Simulation summary

## monoclinic W2Mo2S5Se3 [No. 8], 2D sheet, 2L
HSE06@PBE results
computed band gap: 1.72 eV

## rhombohedral ZnCl2 [No. 166], 2D sheet, 3L
GLLB-SC results
computed band gap: 6.90 eV

## MgAu, (110) film, about 9 Å thick, with Cd for the outermost Mg
GGA-PBEsol results
computed band gap: 0.00 eV

## half-Heusler LiCdAs(110) surface [No. 216], slab thickness = 11.2 Å
HSE results
computed band gap: 1.05 eV

## 3R-MoSSe
HSE results
computed band gap: 1.19 eV
lab value: MoSSe (P3m1): optical gap = 1.68 eV (film, 1 layer, photoluminescence)

## orthorhombic PbSn3O8 [No. 65]
PBE0 results
computed band gap: 2.46 eV

## orthorhombic Nb3AsP2(010) surface [No. 44], slab thickness = 5.1 Å
AM05 results
computed band gap: 0.00 eV

## beta-Nb3Br8, 2D sheet, 2L
HSE06@PBE results
computed band gap: 0.30 eV
lab value: bulk Nb3Br8 (layer-dimerized low-temperature phase, R-3m): optical gap = 0.37 eV (single crystal, FTIR transmission spectroscopy)

## BiSbSTe2 [R3m]
DFT-LDA results
computed band gap: 0.36 eV

## monoclinic TaNb7C2N2 [No. 6]
GGA-PBEsol results
computed band gap: 0.00 eV

## In2AsSb [Pmn21], (100) surface, 4.5 Å film
GGA-PBE results
computed band gap: 1.22 eV
lab value: InAs0.50Sb0.50 (alloy, zinc blende, F-43m): band gap = 0.11 eV (film, 5 K, magneto-infrared transmission)

## IrCo2Ni, (100) film, about 10 Å thick ({100} on the underlying tetragonal axes), with Al for the outermost Co
GGA-PBE results
computed band gap: 0.00 eV

## InScN2 [P3m1], (11-20) surface, 5.3 Å film
AM05 results
computed band gap: 1.02 eV

## rhombohedral GaAlSb2(11-20) surface [No. 160], slab thickness = 10.9 Å
GGA-PBEsol results
computed band gap: 0.43 eV

## delafossite AgRhO2
HSE results
computed band gap: 2.12 eV
lab value: optical gap = 1.7 eV (the onset of absorption, at an unstated temperature, by diffuse reflectance, on a powder in KBr)

## monoclinic Cd2ZnCl6 [No. 12]
HSE06@PBE results
computed band gap: 4.92 eV

## nickeline (NiAs) [P63/mmc], (10-10) surface, 15.6 Å film
DFT-LDA results
computed band gap: 0.00 eV
lab value: bulk NiAs (niccolite, P63/mmc): band gap = 0 eV (metallic, no gap)

## ullmannite-type PdSbS(001) surface [No. 198], slab thickness = 12.5 Å
GGA-PBEsol results
remark: doubtful: the gap is so narrow that the bands may be crossed or inverted
computed band gap: 0.02 eV

## β-Ge3N4(0001) surface [No. 176], slab thickness = 7.7 Å
HSE06@PBE results
computed band gap: 2.05 eV

## rhombohedral CdZnS2(11-20) surface [No. 160], slab thickness = 3.9 Å
HSE06@PBE results
computed band gap: 3.44 eV

## monoclinic Li3Mg2(110) surface [No. 12], slab thickness = 9.1 Å
r²SCAN results
computed band gap: 0.00 eV

## alpha-GeSe [Pnma], sheet, 2 layers
rev-vdW-DF2 results
computed band gap: 1.01 eV
lab value: GeSe (Pnma): band gap = 1.26 eV (nanostructure, 4 layers, diffuse reflectance)

## orthorhombic GeAsSe [No. 52]
DFT-LDA results
computed band gap: 1.17 eV

## monoclinic Bi2InSbS6 [No. 8], 2D sheet, 2L
TPSS results
computed band gap: 1.09 eV

## LiGaSeS [Cm]
HSEsol results
computed band gap: 1.08 eV

## hexagonal TaSi(0001) surface [No. 194], slab thickness = 4.9 Å
DFT-LDA results
computed band gap: 0.00 eV

## trigonal TiVMo6N8 [No. 164]
RPBE results
computed band gap: 0.00 eV

## InGaAlAs3 [P3m1], (11-20) surface, 8.2 Å film
HSE06@PBE results
computed band gap: 1.78 eV

## chalcopyrite-type CuPN2
DFT-LDA results
computed band gap: 1.83 eV

## moganite (SiO2), (001) surface, slab thickness = 13.7 Å
WC results
computed band gap: 1.96 eV
lab value: bulk SiO2 (quartz, P3121): band gap = 9.0 eV (approximate)

## cubic TiS2(001) surface, slab thickness = 7.2 Å
GGA-PBE results
computed band gap: 0.00 eV
lab value: bulk TiS2 (C6, P-3m1): optical gap = 0.7 eV (298 K, Ti1+xS2, x near 0)

## hexagonal TaSe2 [No. 194], 2D sheet, 4L
r2SCAN+rVV10 results
computed band gap: 0.00 eV
lab value: bulk TaSe2 (P63/mmc): band gap = 0 eV (a metal, no gap)